Computed values

According to GGA-PBEsol, a W_{Mo} center in orthorhombic molybdenum digermanide (12.5% W-doped) has an a of 6.327 Å, a b-axis lattice constant of 3.438 Å, a cell parameter along the c axis of 8.547 Å, a ⟨dNN⟩ (dopant site, 9-fold coordination) of 2.663 Å and a relative variation of the volume per atom of 0.118 %.

At the r²SCAN level, Cd6S5Se (Cm) shows an a of 15.47 Å, a b-axis lattice constant of 4.197 Å and a cell parameter along the c axis of 9.970 Å.

According to GGA-PBE, Ge7C (P-43m) has an a of 5.484 Å.

According to GGA-PBEsol, In2PSb (R3m) has an a of 4.384 Å and a cell parameter along the c axis of 43.06 Å.

At the GGA-PBEsol level, a Cu_{Co} center in PtCoO2 (R-3m) (25% Cu-doped) shows an a of 2.825 Å, a cell parameter along the c axis of 17.83 Å, a ⟨dNN⟩ (dopant site, 6-fold coordination) of 1.969 Å and a relative variation of the volume per atom of 1.828 %.

According to GGA-PBE, a sheet of GaTe has an a of 4.128 Å and a vertical height h between the lowest and highest atoms of 5.023 Å.

According to r²SCAN, P substituting for Sb (site 2 of 2) in Ga2AsSb (R3m) (1 in 8) has an a of 4.146 Å, a cell parameter along the c axis of 40.62 Å, a ⟨dNN⟩ (dopant site, 4-fold coordination) of 2.407 Å and a relative variation of the volume per atom of -2.287 %.

At the GGA-PBEsol level, In2Al2N3P (Pmm2) shows an a of 3.416 Å, a b-axis lattice constant of 3.531 Å and a cell parameter along the c axis of 9.850 Å.

According to GGA-PBEsol, a Cd_{Li} center in LiFeP (P4/nmm) (12.5% Cd-doped) has an a of 3.678 Å, a cell parameter along the c axis of 5.817 Å, a ⟨dNN⟩ (dopant site, 9-fold coordination) of 2.764 Å and a relative variation of the volume per atom of 1.521 %.

At the r²SCAN level, Ni20B6Sn3 (Fm-3m) shows an a of 10.59 Å. Experimentally, it has a = 10.598 Å (diffraction).

At the r²SCAN level, a Zr_{Hf} center (6-fold site) in Hf3Si2 (P4/mbm) (16.7% Zr-doped) shows an a of 7.007 Å, a cell parameter along the c axis of 3.672 Å, a ⟨dNN⟩ (dopant site, 6-fold coordination) of 2.783 Å and a relative variation of the volume per atom of 0.770 %.

According to r²SCAN, Re3MoO12 (P4/mmm) has an a of 5.311 Å and a cell parameter along the c axis of 7.514 Å.

According to GGA-PBE, TiSi (titanium monosilicide) (Cmmm) has an a of 3.641 Å, a b-axis lattice constant of 4.220 Å and a cell parameter along the c axis of 3.802 Å.

According to GGA-PBEsol, InGaSb2 (I-42d) has an a of 6.326 Å, a cell parameter along the c axis of 12.58 Å, a ρ of 5.648 g/cm3, an average nearest-neighbor distance of 2.696 Å and an average distance from Ga to its 4 nearest neighbors of 2.655 Å.

According to r²SCAN, In2B2AsP3 (Pm) has an a of 6.444 Å, a b-axis lattice constant of 3.719 Å, a cell parameter along the c axis of 6.660 Å and a conventional unit-cell parameter β of 108.8 degrees.

According to PBE+D3(BJ), a Bi_{Te} center in WMoS3Te (P3m1) (sublattice concentration 1/4) has an a of 3.216 Å, a cell parameter along the c axis of 12.61 Å, a ⟨dNN⟩ (dopant site, 3-fold coordination) of 2.898 Å and a relative variation of the volume per atom of 0.073 %.